vdW-DF-cx run on MgCdZn2O4 (Amm2), uniaxial strain ∥ [010]: +1.6% finished: atomic volume = 13.8 Å³ per atom
r²SCAN run on HfV4C3 (P6_3/mmc), uniaxial strain ∥ [0001]: +1% finished: atomic volume = 11.2 Å³ per atom
PET-OMAD-S+D3(BJ) (machine-learned potential) run on rhombohedral molybdenum(IV) sulfide finished: atomic volume = 16.2 Å³ per atom [experiment: volume 17.68 Å³/atom (diffraction)]
PBEsol run on WCo2Al (Fm-3m), no spin finished: atomic volume = 12.3 Å³ per atom
PBEsol run on Hg5Se4Te (I-4m2), uniaxial strain ∥ [001]: +2% finished: atomic volume = 30.0 Å³ per atom
PET-MAD-S 1.6+D3(BJ) (machine-learned potential) run on Bi3InS3Se3 (R3m), -2% biaxial strain in the (001) plane finished: atomic volume = 25.8 Å³ per atom
PET-OMat-S (machine-learned potential) run on Zr3Ta3C4 (P3m1) finished: atomic volume = 14.6 Å³ per atom
PBEsol run on ScNbC2 (R-3m), ε_biax = -0.5% in the (0001) plane finished: atomic volume = 11.4 Å³ per atom
r²SCAN run on Hf4Ti3N7 (C2/m), uniaxial strain ∥ [010]: +2% finished: atomic volume = 10.9 Å³ per atom
MACE-MPA-0 (machine-learned potential) run on IrO2 (iridium(IV) oxide) (P4_2/mnm), uniaxial strain ∥ [001]: -1% finished: atomic volume = 11.1 Å³ per atom [experiment: unstrained IrO2 (P42/mnm): volume 10.68 Å³/atom (diffraction)]
PET-OMAD-S (machine-learned potential) run on TiW6 (Fmmm) finished: atomic volume = 15.7 Å³ per atom
PBEsol run on GeSi3 (R3m), ε_biax = -1.2% in the (0001) plane finished: atomic volume = 20.4 Å³ per atom
PET-OMat-S (machine-learned potential) run on CoNi3Si8 (Pmmm), at p = 10 GPa finished: atomic volume = 12.4 Å³ per atom
PBE run on Si3P4 (P6_3/m) finished: atomic volume = 21.9 Å³ per atom
r²SCAN+rVV10 run on Al2B2N3As (Pmm2) finished: atomic volume = 13.9 Å³ per atom
PBEsol run on ScInB2O6 (R-3), +2.4% uniaxial strain along [1-100] finished: atomic volume = 10.3 Å³ per atom
EDIP (force field) run on 2H-SiC (P63mc), -1.5% uniaxial strain along [11-20] finished: atomic volume = 10.3 Å³ per atom [experiment: unstrained SiC (P63mc): volume 10.34 Å³/atom (diffraction)]
MACE-MPA-0 (machine-learned potential) run on LiMnPO4 (lithium manganese(II) phosphate) (I-4) finished: atomic volume = 13.2 Å³ per atom [experiment: LiMnPO4 (Pnma): volume 10.81 Å³/atom (diffraction)]
GFN1-xTB (tight binding) run on PtS2 (platinum disulphide) (P-3m1) finished: atomic volume = 16.1 Å³ per atom [experiment: volume 18.26 Å³/atom (diffraction)]
PBEsol+D3(BJ) run on CdInGaTe4 (P222) finished: atomic volume = 31.4 Å³ per atom
EAM (force field) run on Ti2TaCo3 (Cm) finished: atomic volume = 14.1 Å³ per atom
PET-OMat-S (machine-learned potential) run on CaCuGaP2 (I-4m2) finished: atomic volume = 18.3 Å³ per atom
LDA run on KLaZr2O6 (Pmm2) finished: atomic volume = 13.7 Å³ per atom
GFN1-xTB (tight binding) run on Ge7Si (R3) finished: atomic volume = 22.2 Å³ per atom
MACE-MPA-0 (machine-learned potential) run on AgSn2 (Fm-3m) finished: atomic volume = 26.5 Å³ per atom
GFN1-xTB (tight binding) run on Ga2InN3 (P-3m1), uniaxial strain ∥ [11-20]: +1% finished: atomic volume = 12.1 Å³ per atom
PBEsol run on Mn2AuAl (Pmmm), +0.75% biaxial strain in the (001) plane finished: atomic volume = 14.2 Å³ per atom
LDA run on hexagonal cupric sulfide finished: atomic volume = 15.9 Å³ per atom [experiment: volume 16.96 Å³/atom (295 K, diffraction)]
PBE+D3(BJ) run on ZrTiSe4 (P2/m), ε_biax = -3% in the (100) plane finished: atomic volume = 21.4 Å³ per atom [experiment: unstrained ZrTiSe4 (P2/m): volume 23.13 Å³/atom (diffraction)]
MACE-MPA-0 (machine-learned potential) run on ZrTi3Se8 (P-4m2), ε_biax = +1% in the (100) plane finished: atomic volume = 25.0 Å³ per atom
r²SCAN run on Se (elemental selenium) (C2/m), at p = 1.5 GPa finished: atomic volume = 22.3 Å³ per atom [experiment: Se (P21/c) at ambient pressure: volume 30.28 Å³/atom (diffraction)]
MACE-MPA-0 (machine-learned potential) run on LaNi2Zn (P6_3/mmc), ε_biax = -1.5% in the (10-10) plane finished: atomic volume = 16.3 Å³ per atom